Simulation summary

PBEsol run on hexagonal K₂Pt₃Bi₃ (space group P6₃/mcm) finished: mean atomic volume = 34.7 A^3/atom
r2SCAN run on tetragonal CoMnN₂ (space group I4̄2d), single copper impurity atom finished: ΔH_sol(Cu) = 0.79 eV, enthalpy of solution of Cu at saturation = 0.79 eV, Cu impurity relaxation volume Ω_rel = 0.6 Å^3, excess of the dissolution enthalpy at saturation over its element-referenced value = 0.00 eV
r2SCAN run on orthorhombic SrLaGaO₄(001) surface (space group Cmcm) (remark: may be polar) finished: surface energy γ = 2.30 J/m²
r2SCAN+rVV10 run on Ti13Se10S16 (space group P-3m1) finished: decomposition energy ΔEd (compound minus competing phases) = 38 meV per atom, D(EF) = 0.20 per eV per atom
r2SCAN run on tetragonal La₂ZnO₂Te₂ (space group P4₂/nmc) finished: net magnetic moment μ = 0.00 μB per atom
r2SCAN+rVV10 run on monoclinic Ge (space group P2/m) finished: surface energy weighted by Wulff facet area fractions = 1.01 J/m², Wulff area fraction of the main facet family = 37 %, equilibrium morphology flatness = 1.47, elongation of the crystal's equilibrium form = 1.06, particle sphericity from the Wulff construction = 0.90, nanoparticle formation energy (size 5 nm) = 0.233 eV atom⁻¹; vs experiment: Ge (Fd-3m): surface energy = 1.06 J/m² ({111} implied)
r2SCAN run on CsBa4O4 (space group I4/m) finished: theoretical density = 5.40 g/cm³, decomposition energy ΔEd (compound minus competing phases) = 128 meV per atom, cohesive energy of the solid = 4.57 eV atom⁻¹, D(EF) = 0.12 per eV per atom
r2SCAN run on orthorhombic Y₃IrGe₂ (space group Pnma) finished: net magnetic moment μ = 0.06 μB per atom
r2SCAN+rVV10 run on monoclinic Li₂MgSiTe₂Se₂ (space group Pc) finished: net magnetic moment μ = 0.00 μB per atom
r2SCAN run on hexagonal Zr₂Cu₂As₃ (space group P6₃/mmc) finished: bulk modulus = 121 GPa
r2SCAN+rVV10 run on monoclinic NbTeI₃ (space group P2/c) finished: heat of formation = -0.55 eV atom⁻¹
PBEsol run on hexagonal NdThNi₄ (space group P6/mmm) finished: theoretical density = 9.55 g/cm³, D(EF) = 1.07 per eV per atom
r2SCAN+rVV10 run on Ba8Pt3Bi3 (space group R3) finished: G = 11 GPa, Young's modulus (Y) = 30 GPa
r2SCAN+rVV10 run on monoclinic TiO(OH)₂ (space group P2₁/c) finished: electron self-trapping energy = 0.60 eV, self-trapped electron level depth = 1.51 eV, Ti-site electron polaron level below the conduction band edge = 1.51 eV
r2SCAN+rVV10 run on cubic Tc₃Sb₃As₄(111) surface (space group Im3̄m) finished: surface energy γ = 1.08 J/m²
RPBE run on orthorhombic CoPd(010) surface (space group Cmcm) finished: ΔE_H (RPBE) = -0.12 eV, ΔE_S (RPBE) = -1.38 eV, DFT-RPBE ΔΔE_ads(H − S) = 1.25 eV
r2SCAN run on Sr2InPaO6 (space group P21/c), (110) surface finished: surface energy γ = 1.09 J/m²
r2SCAN run on tau-MnAl (space group P4/mmm), (101) surface finished: work function = 4.66 eV
r2SCAN run on orthorhombic ordered Mg₀.₅Zn₀.₅O(110) surface (space group Pna2₁) finished: surface energy γ = 1.32 J/m²
r2SCAN run on trigonal LiPtSb₂ (space group P3̄m1) finished: net magnetic moment μ = 0.00 μB per atom
r2SCAN run on orthorhombic WRe₂Ga₃Si₃ (space group Pmmn) finished: bulk modulus = 212 GPa
LDA against the same mixture relaxed again run on Mg3WO6 (space group R-3), compare: mixture finished: formation energy with respect to competing phases (LDA) = 38 meV per atom
HSE06 run on monoclinic SrTeO₃ (space group P2₁/c) finished: calculated band gap = 4.95 eV
revTPSS run on NbZnGa2 (space group I4/mmm) finished: theoretical density = 8.08 g/cm³, D(EF) = 0.37 per eV per atom
r2SCAN run on CoScCrO4 (space group P4122) finished: bulk modulus = 180 GPa
r2SCAN run on orthorhombic LaSm₂Co (space group Pnma) finished: mean atomic volume = 28.0 A^3/atom
r2SCAN run on monoclinic SrFeIr₃In₂Ge₄ (space group Cm) finished: net magnetic moment μ = 0.00 μB per atom
r2SCAN run on orthorhombic Ag₃SbS₃ (space group P2₁2₁2₁) finished: mean atomic volume = 23.7 A^3/atom; vs experiment: Ag3SbS3 (R3c): volume = 21.91 Å³/atom (diffraction)
r2SCAN run on Cd4ZnTe2Se3 (space group R3m) finished: mean atomic volume = 30.0 A^3/atom
r2SCAN+rVV10 run on rhombohedral Dy₂CF₂ (space group R3̄m) finished: mean atomic volume = 15.5 A^3/atom
optB86b-vdW, with faces that a learned potential relaxed and DFT didn't run on 1T-NbTe₂ finished: E_form of a 5 nm particle from MLFF-relaxed slabs not re-relaxed in DFT = -0.326 eV atom⁻¹
r2SCAN run on monoclinic IrZn (space group C2/m), ISPIN = 1 finished: calculated band gap = 0.00 eV